First-principles data

| Formula | Space group | Case | Functional | Remark | Result | measured |
|---|---|---|---|---|---|---|
| VTiNb<sub>2</sub>Si<sub>4</sub> | Pmm2, #25 | - | GGA-PBE | - | density of states within about 0.4 eV of the Fermi energy 0.557 states/eV per atom | - |
| FeCrTe<sub>2</sub> | Pmma, #51 | (1,1) superlattice | GGA-PBE | not the ground state | density of states within about 0.4 eV of the Fermi energy 1.009 states/eV per atom; spin polarization P close to the Fermi level -26.14 %; maximum atom-resolved spin moment 2.658 μB | - |
| Mg3Sb2As4 | P-43m | - | vdW-DF-cx | - | density of states within about 0.4 eV of the Fermi energy 0.262 states/eV per atom | - |
| PtRuNi2Si4 | Pm | - | GGA-PBEsol | - | density of states within about 0.4 eV of the Fermi energy 0.304 states/eV per atom | - |
| Pt<sub>2</sub>NiCoFe<sub>4</sub> | Pmmm, #47 | (1,1) superlattice | GGA-PBEsol | doubtful | density of states within about 0.4 eV of the Fermi energy 0.948 states/eV per atom; spin polarization P close to the Fermi level -36.04 % | - |
| VTi<sub>2</sub>ZrSi<sub>4</sub> | Pmmm, #47 | - | GGA-PBEsol | - | density of states within about 0.4 eV of the Fermi energy 0.617 states/eV per atom | - |
| RuMo<sub>2</sub>TiC<sub>2</sub> | Imm2, #44 | - | revPBE | - | density of states within about 0.4 eV of the Fermi energy 0.559 states/eV per atom | - |
| ordered Zr<sub>0.5</sub>Hf<sub>0.5</sub>Ge | Pmmm, #47 | - | MS2 | - | density of states within about 0.4 eV of the Fermi energy 0.433 states/eV per atom | - |
| NbMoNi6 | P21/m | 2 + 2 superlattice | PW91 | - | density of states within about 0.4 eV of the Fermi energy 0.787 states/eV per atom | - |
| PdNiPt<sub>2</sub>Si<sub>2</sub> | P-4m2, #115 | (1,1) superlattice | GGA-PBEsol | - | density of states within about 0.4 eV of the Fermi energy 0.425 states/eV per atom | - |
| MgInNb6 | Pm-3 | 1 + 1 superlattice | WC | doubtful: the average over energy may be far from the value at the Fermi level itself, and can even change the other way | density of states within about 0.4 eV of the Fermi energy 1.355 states/eV per atom | - |
| W<sub>2</sub>Ta | Fmmm, #69 | - | r²SCAN | - | density of states within about 0.4 eV of the Fermi energy 0.471 states/eV per atom | - |
| TiSiGe<sub>2</sub> | P-4m2, #115 | - | LDA | - | density of states within about 0.4 eV of the Fermi energy 0.681 states/eV per atom | - |
| face-centered cubic platinum | - | - | GGA-PBEsol | - | density of states within about 0.4 eV of the Fermi energy 1.492 states/eV per atom; free-carrier plasma energy averaged over all directions 8.896 eV; orientation-averaged ρλ product 3.453 10⁻¹⁶ Ω m² | plasma energy 5.15 eV (Drude fit by eye to infrared optical constants) |
| PbSiSn<sub>2</sub> | R3m, #160 | - | GGA-PBEsol | - | density of states within about 0.4 eV of the Fermi energy 0.197 states/eV per atom | - |
| Cu<sub>2</sub>Ni<sub>2</sub>PtCo | P3m1, #156 | (1,1) superlattice | r²SCAN+rVV10 | - | density of states within about 0.4 eV of the Fermi energy 0.900 states/eV per atom; spin polarization P close to the Fermi level -63.26 %; maximum atom-resolved spin moment 1.941 μB | - |
| AlTi<sub>2</sub>Sb | Pmmm, #47 | - | SCAN | - | density of states within about 0.4 eV of the Fermi energy 0.685 states/eV per atom | - |
| EuGe<sub>2</sub> (europium digermanide) | P6/mmm, #191 | - | r²SCAN | doubtful | density of states within about 0.4 eV of the Fermi energy 0.854 states/eV per atom; spin polarization P close to the Fermi level 58.79 % | - |
| Co<sub>8</sub>RuPd | P2/c, #13 | (2,2) superlattice | r²SCAN | - | density of states within about 0.4 eV of the Fermi energy 0.836 states/eV per atom; spin polarization P close to the Fermi level -60.20 %; maximum atom-resolved spin moment 2.025 μB | - |
| VCr | Pm-3m | 1 + 1 superlattice | LDA | - | density of states within about 0.4 eV of the Fermi energy 0.831 states/eV per atom; free-carrier plasma energy averaged over all directions 7.792 eV; orientation-averaged ρλ product 5.442 10⁻¹⁶ Ω m² | - |
| delta-hafnium mononitride | - | - | r²SCAN | - | density of states within about 0.4 eV of the Fermi energy 0.294 states/eV per atom | - |
| Ti2SiPb | Pmmm | - | r²SCAN | doubtful: the cell's symmetry or starting geometry may have kept it from a lower structure | density of states within about 0.4 eV of the Fermi energy 0.611 states/eV per atom | - |
| WV | Pm-3m, #221 | (1,1) superlattice | LDA | - | density of states within about 0.4 eV of the Fermi energy 0.785 states/eV per atom | - |
| orthorhombic palladium monogermanide | - | - | r²SCAN | - | density of states within about 0.4 eV of the Fermi energy 0.274 states/eV per atom | - |
| Fe2CoNiB4 | Pmm2 | 1 + 1 superlattice | PW91 | doubtful: the average over energy may be far from the value at the Fermi level itself, and can even change the other way | density of states within about 0.4 eV of the Fermi energy 0.490 states/eV per atom; spin polarization P close to the Fermi level -8.35 % | - |
| ordered PbGe<sub>0.5</sub>Sn<sub>0.5</sub> | P3m1, #156 | - | r²SCAN | - | density of states within about 0.4 eV of the Fermi energy 0.244 states/eV per atom | - |
| InY<sub>2</sub> | P6<sub>3</sub>/mmc, #194 | - | vdW-DF2 | doubtful | density of states within about 0.4 eV of the Fermi energy 1.141 states/eV per atom | - |
| WMoRu6 | P-6m2 | - | LDA | - | density of states within about 0.4 eV of the Fermi energy 0.978 states/eV per atom | - |
| InPd<sub>2</sub>Ni<sub>2</sub>Au<sub>2</sub>Ge | P3m1, #156 | (1,1) superlattice | AM05 | doubtful | density of states within about 0.4 eV of the Fermi energy 0.778 states/eV per atom | - |
| WMoGe<sub>2</sub>Si<sub>2</sub> | P4mm, #99 | (2,2) superlattice | LDA | doubtful: the k-mesh, or the interpolation on it, may be too coarse | density of states within about 0.4 eV of the Fermi energy 0.199 states/eV per atom | - |
| NiPdCoFe | Pmmm, #47 | - | LDA | - | density of states within about 0.4 eV of the Fermi energy 0.895 states/eV per atom; spin polarization P close to the Fermi level -47.54 %; maximum atom-resolved spin moment 2.759 μB | - |
| Ni<sub>2</sub>PdCoGe<sub>2</sub>Si<sub>2</sub> | Pm, #6 | (1,1) superlattice | GGA-PBE | - | density of states within about 0.4 eV of the Fermi energy 0.318 states/eV per atom | - |